Simulation summary

We ran HSE06+D3(BJ) on CH3Cl (P21/c) and found that its calculated lowest direct band-gap energy E_dir is 7.020 eV.
We ran rVV10 on triclinic C20H18F2N2O4 (#2) (pressurized to 1 GPa) and found that its lowest optical phonon frequency at Γ (imaginary shown as negative) is 52.06 cm⁻¹.
When monoclinic C6H15N3O7 (#4) is calculated with r2SCAN+D3(BJ), the lowest optical phonon frequency at Γ (imaginary shown as negative) is 47.61 cm⁻¹.
When tetragonal Ta2W2Ru (#139) is calculated with optB88-vdW (remark: doubtful: it includes the strain energy of another functional's geometry), the enthalpy of formation is -0.2 eV atom⁻¹.
When tetragonal Ag4WO5 (#87) (under biaxial strain of +1% in the (001) plane) is calculated with PBEsol, the mean atomic volume is 14 Å3/atom.
We ran r2SCAN on rhombohedral ordered Sn0.5Si0.125Ge0.375 (#160) (uniaxial strain ∥ [0001]: -1.5%) and found that its calculated bandgap is 0.0 eV.
We ran r2SCAN on tetragonal MnIrCoAl (#129) and found that its net magnetization is 1.2 μB/atom.
When orthorhombic MoNb5Co4Ni2 (#44) is calculated with PBEsol, the density of states N(E) averaged over approximately EF ± 0.4 eV is 1.083 states/eV per atom, the near-EF spin polarization is 0.64 % and the largest single-site spin moment (m_max) is 0.251 μB.
When an ultrathin sheet of ordered CdSe0.75Te0.25 is calculated with HSE06 (remark: doubtful: the gap is so narrow that the bands may be inverted), the me* is 0.35 m₀.
We ran r2SCAN on cubic RhBiSe (#198) (pressurized to 1.5 GPa) and found that its threshold energy for strong absorption (10 per micrometer) is 1.052 eV, its spectral reflectance at 589 nm is 52.42 %, its index of refraction at 589 nm is 4.034, its extinction coefficient κ (λ = 589 nm) is 2.928, its index of refraction at 193 nm is 1.204 and its extinction coefficient κ (λ = 193 nm) is 1.629.
We ran HSE06 on trigonal Nb4MoSi3C8 (#156) (under biaxial strain of +1.6% in the (0001) plane) and found that its calculated bandgap is 0.0 eV.
When stannite Ag2ZnSnS4 is calculated with PBEsol+U, the mean atomic volume is 22 Å3/atom.
When cubic CaSiO3 perovskite is calculated with DD-RSH-CAM, the calculated lowest direct band-gap energy E_dir is 8.439 eV.
When monoclinic C12F8N4S2 (#12) is calculated with r2SCAN+D3(BJ), the length of lattice vector a is 10.13 Å, the length of lattice vector b is 6.207 Å, the c lattice constant is 10.47 Å, the mass per unit volume is 2.101 g/cm^3, the average nearest-neighbor distance ⟨dNN⟩ is 1.358 Å and the lattice angle β of the conventional cell is 92.06 deg.
We ran SevenNet-l3i5 (machine-learned potential) on Fe6Ga2N (P4/mmm) and found that its mean atomic volume is 11 Å3/atom.
We ran r2SCAN on tetragonal Ta8Ni3Pt (#87) and found that its mass per unit volume is 15.73 g/cm^3, its average nearest-neighbor distance ⟨dNN⟩ is 2.545 Å, its length of lattice vector a is 8.836 Å and its c lattice constant is 9.836 Å.
When hexagonal LuCu5 (#191) is calculated with r2SCAN, the mean atomic volume is 14 Å3/atom.
We ran r2SCAN on MnPt2Sb (I4/mmm) (on the lattice of MnRh2Sb) and found that its calculated bandgap is 0.0 eV.
When cubic CaIn3 (#221) is calculated with PBEsol, the lowest optical phonon frequency at Γ (imaginary shown as negative) is 77.25 cm⁻¹.
When orthorhombic ZrSe3 (#63) (under biaxial strain of -3% in the (010) plane) is calculated with LDA, the density of states N(E) averaged over approximately EF ± 0.2 eV is 0.129 states/eV per atom.
We ran PBEsol on Co3PtAl4 (Pmmm) (on the lattice of Ru3PtAl4) and found that its net magnetization is 0.2 μB/atom.
We ran PET-OMat-S+D3(BJ) (machine-learned potential) on hexagonal CHBr3 (#173) (pressurized to 3 GPa) and found that its mean atomic volume is 20 Å3/atom.
When Mg6MnAs2 (P-62m) (+1.5% uniaxial strain along [0001], other dimensions held) is calculated with TPSS, the density of states N(E) averaged over approximately EF ± 0.2 eV is 0.545 states/eV per atom, the near-EF spin polarization is -57.86 % and the largest single-site spin moment (m_max) is 3.613 μB.
When InTe (I4/mcm) is measured, the band gap is 0.22 eV (polycrystal, optical absorption). When monoclinic InTe (#12) is calculated with HSE06@PBE, the calculated lowest direct band-gap energy E_dir is 1.244 eV.
When orthorhombic LaSc2Si4 (#71) (under biaxial strain of -0.5% in the (001) plane) is calculated with r2SCAN, the mean atomic volume is 19 Å3/atom.
Measurements on HgF2 (Fm-3m) find a volume of 14.17 Å³/atom (diffraction). When HgF2 (Pnma) is calculated with PBEsol, the mean atomic volume is 13 Å3/atom.
We ran r2SCAN on rhombohedral Sr3V2O8 (#166) (uniaxial strain ∥ [1-100]: -0.75%) (remark: doubtful) and found that its hole effective mass (harmonic mean over directions) is 2.131 m₀.
When tetragonal Y4Ag3Cd (#123) is calculated with r2SCAN, the mass per unit volume is 6.743 g/cm^3, the average nearest-neighbor distance ⟨dNN⟩ is 3.146 Å, the length of lattice vector a is 3.641 Å, the c lattice constant is 14.71 Å and the average distance from the Cd site to its 8 nearest neighbors is 3.227 Å.
We ran PBEsol on tetragonal RuCu4Ag4 (#139) and found that its net magnetization is 0.1 μB/atom.
When orthorhombic ordered PbS0.25Se0.5Te0.25 (#74) (Imma configuration, 46% heteroatomic pairs) is calculated with r2SCAN, the enthalpy of formation is -0.6 eV atom⁻¹.
We ran revTPSS on ZnCuSn2O6 (R3) and found that its net magnetization is 0.1 μB/atom.
We ran optB86b-vdW on orthorhombic PuSn2 (#65) and found that its density of states N(E) averaged over approximately EF ± 0.4 eV is 2.253 states/eV per atom and its largest single-site spin moment (m_max) is 5.255 μB.